Simulation summary

We ran r2SCAN+SOC on the (100) facet of CuIrMg₃ (#63) (8.9 Å thin film) and found that its calculated E_gap is 0.00 eV.
We ran AM05 on Zn₂Zr₃Hf₃O₂ (#8) and found that its calculated E_gap is 0.00 eV.
When NbRh (P4/mmm) is measured, the band gap is 0 eV (L1_0, a metal, no gap). When NbRh (P4/mmm) is calculated with PBEsol+DMFT, the calculated E_gap is 0.00 eV.
We ran PBEsol on the (100) facet of RuMoNb₆ (#139) (9.1 Å thin film) and found that its calculated E_gap is 0.00 eV.
When TiAg₂MgS₄ (#82) is calculated with HSE06, the calculated E_gap is 2.44 eV.
We ran HSE06 on the (010) facet of AlCuSeTe (#9) (12.2 Å thin film) and found that its calculated E_gap is 2.16 eV.
We ran HSE06 on the (100) facet of RhNbBaAs₂ (#119) (8.2 Å thin film) and found that its calculated E_gap is 0.00 eV.
We ran HSE06 on the (110) surface of SrFeO2Cl (C2/m) (10.8 Å film) (remark: not the ground state) and found that its calculated E_gap is 2.81 eV.
When a slab cut parallel to the (010) plane of AlNiCa (roughly 8 angstroms thick, using the ordered phase's crystallographic axes) is calculated with HSE06, the calculated E_gap is 0.00 eV.
When the (001) surface of V2Pd5 (C2/c) (7.0 Å film) is calculated with HSE06, the calculated E_gap is 0.00 eV.
When a slab cut parallel to the (100) plane of In₂Au₂Ca (~9 Å thick, indexed on the ordered crystal's axes, outermost In replaced by Sn) is calculated with WC, the calculated E_gap is 0.00 eV.
When Ta₂AlLaO₈ (#3) is calculated with HSE12, the calculated E_gap is 5.73 eV.
When Ni₂Co₂Ru (#12) is calculated with r²SCAN, the calculated E_gap is 0.00 eV.
When LaNiRhSn2 (P4/nmm) is calculated with r2SCAN+rVV10, the calculated E_gap is 0.00 eV.
We ran HSE06 on SnHgPb₂Te₄ (#10) (remark: doubtful: the cells may differ in a second way, such as a distortion that only some of them made, so their differences needn't come from the stated change) and found that its calculated E_gap is 0.00 eV.
When HfTaC2 (P4/nmm) is calculated with SG4, the calculated E_gap is 0.00 eV.
When the (110) facet of GaPdY₂ (#123) (12.4 Å thin film) is calculated with PBEsol, the calculated E_gap is 0.00 eV.
We ran r2SCAN+rVV10 on TaHfSe₄ (#2) and found that its calculated E_gap is 0.00 eV.
When ZnSrSb₂ (#139) is calculated with PBEsol, the calculated E_gap is 0.00 eV.
In the lab, AgGaS2 (Pna21) shows a band gap of 2.7 eV (nanostructure, 295 K, optical absorption). When the (010) surface of AgGaS2 (Pna21) (7.9 Å film) is calculated with HISS, the calculated E_gap is 3.36 eV.
When Cu₂Ni₅Ti (#139) is calculated with HSE06, the calculated E_gap is 0.00 eV.
When the (101) facet of rubidium hexaiodopalladate (#87) (12.7 Å thin film) is calculated with HSE06, the calculated E_gap is 1.09 eV.
When the (010) surface of Pb2HgS2I2 (C2/m) (4.4 Å film) is calculated with HSE06, the calculated E_gap is 3.13 eV.
When KO3Br (R3m) is calculated with PBEsol, the calculated E_gap is 3.51 eV.